compound, space group, system, method, remark, result, measured
cubic double perovskite Ba2BiO6Y(100) slab, -, against: water, band alignment in G0W0 (on r2SCAN's bands), from the mean of two faces 0.6 eV apart; the crystal distorts in a learned potential, "G0W0 ionization potential 6.12 eV; electron affinity χ at the G_0W_0 level 1.69 eV; height of the G0W0 conduction band minimum above the proton reduction level at pH 7 2.33 eV; depth of the G₀W₀ valence band maximum below the water oxidation level at pH 7 0.86 eV; min(HER margin, OER margin) at pH = 7 (G0W0, lowest-energy facet) 0.86 eV", -
LiMg2Cd2AlTe6, C2, -, HSE06+D3, -, calculated band-gap energy 2.75 eV, -
CaCd2ClHHg2O5, P63mc, -, HSE06+D3, -, V/N 16.1 Å³ per atom, -
orthorhombic MgN2Si, -, -, r2SCAN+rVV10, -, bulk elastic modulus 188 GPa, bulk modulus = 184 GPa (powder)
Zn2(CO3)(OH)2, P21/c, -, r2SCAN, -, mass per unit volume 4.18 g/cm^3; energy above the lowest-energy combination of other phases 0 meV/atom; cohesive energy per atom 4.38 eV/atom, -
BePt(100) slab, P4/mmm, -, r2SCAN, -, E_surf 1.93 J/m^2, -
O6RuY2, P21/c, -, r2SCAN, -, mass per unit volume 5.41 g/cm^3; energy above the lowest-energy combination of other phases 85 meV/atom; cohesive energy per atom 6.06 eV/atom, -
N7Sc2Ti6, P4332, -, r2SCAN, -, formation energy -1.92 eV/atom, -
Mg5W2N7, P-1, no spin, r2SCAN, -, formation energy -0.96 eV/atom, -
C3Sr2(11-1) slab, C2/m, -, r2SCAN+rVV10, -, E_surf 0.82 J/m^2, -
B8Ba24InO24Sb7, P-3m1, -, r2SCAN, -, bulk elastic modulus 47 GPa, -
Mn16CoNi3Bi8, P422, -, r2SCAN, -, net magnetization 2.25 μB/atom, -
UFeAs, Pnma, -, r2SCAN, -, mass per unit volume 11.12 g/cm^3; energy above the lowest-energy combination of other phases 229 meV/atom; cohesive energy per atom 4.91 eV/atom; density of states at the Fermi level 0.19 per eV per atom, -
HfO8Th3, P21/c, -, r2SCAN, -, mass per unit volume 9.81 g/cm^3; energy above the lowest-energy combination of other phases 39 meV/atom; cohesive energy per atom 7.96 eV/atom, -
AsBr2La8SbSc8Se20, P1, -, r2SCAN, -, bulk elastic modulus 62 GPa, -
S2Sb2Se, Pnma, -, r2SCAN+rVV10, -, mass per unit volume 5.00 g/cm^3; cohesive energy per atom 3.20 eV/atom, -
RbPuCl6, P-31c, -, "harmonic phonons (r2SCAN+U, with PBEsol+U's Born charges)", -, "r2SCAN+U frequency of the lowest zone-center optical mode (imaginary reported as negative) 9 cm⁻¹; r2SCAN+U wavenumber of the highest optical mode at Γ excluding the non-analytical term 319 cm⁻¹; lowest vibrational frequency among modes that double the unit cell (r2SCAN with Hubbard U, negative for an unstable mode) -16 cm⁻¹; frequency of the most unstable phonon mode from r²SCAN+U (negative, or 0 if all modes are stable) -16 cm⁻¹; upper limit of the r²SCAN+U phonon spectrum 319 cm⁻¹", -
Nb5GaAs2, I4/mcm, interstitial O, r2SCAN, in a cell of 16 atoms, E_b of one added O atom 2.06 eV; ΔV_rel(O_i) 13.2 Å3, -
InSnTe3, R3m, -, r2SCAN, -, V/N 33.2 Å³ per atom, -
Mg32S6Se25Te(0001) slab, P3m1, -, r2SCAN, -, E_surf 0.61 J/m^2, -
BiIMg2, I-42d, -, r2SCAN+rVV10, -, formation energy -0.50 eV/atom, -
FMoO35Pb12Ti11, P4mm, -, r2SCAN, -, mass per unit volume 7.84 g/cm^3; energy above the lowest-energy combination of other phases 22 meV/atom; cohesive energy per atom 5.67 eV/atom; density of states at the Fermi level 0.00 per eV per atom, -
TlW2O6F, C2, (001) surface, r2SCAN+rVV10, perhaps lowered by a distortion, E_surf 0.27 J/m^2, -
LaMnSb2, P4/nmm, -, r2SCAN, -, V/N 26.8 Å³ per atom, -
BaCsO6Zr2, Fm-3m, -, r2SCAN, -, formation energy -3.04 eV/atom, -
Ag45Bi30As2, P-1, -, r2SCAN+rVV10, -, net magnetization 0.00 μB/atom, -
CTa2, P63mc, -, r2SCAN, -, calculated band-gap energy 0.00 eV, "CTa2 (hexagonal): band gap = 0 eV (metallic, no gap)"
F3Nb2O2(100) slab, C2/c, -, r2SCAN+rVV10, -, electron affinity at the semilocal level 5.29 eV; semilocal IP 5.60 eV, -
Ho2ScHfRe6Os2, P3m1, (10-12) surface, r2SCAN, -, E_surf 2.63 J/m^2, -
F8Ni5O, C2/m, -, r2SCAN+U, -, shear elastic modulus 35 GPa; E 91 GPa, -
K2Sc6Se9(2-1-12) slab, P-31m, -, r2SCAN, -, E_surf 0.40 J/m^2, -
CuNi2PtSi4, Pm, nonmagnetic calculation, r2SCAN, -, mass per unit volume 7.73 g/cm^3; cohesive energy per atom 5.05 eV/atom; density of states at the Fermi level 0.315 per eV per atom, -